How well do first-principles methods describe Sr3Al2O5Cl2 (P212121)?

Volume: calculated: r2SCAN 17.42 Å³/atom | measured: 17.43 Å³/atom (diffraction)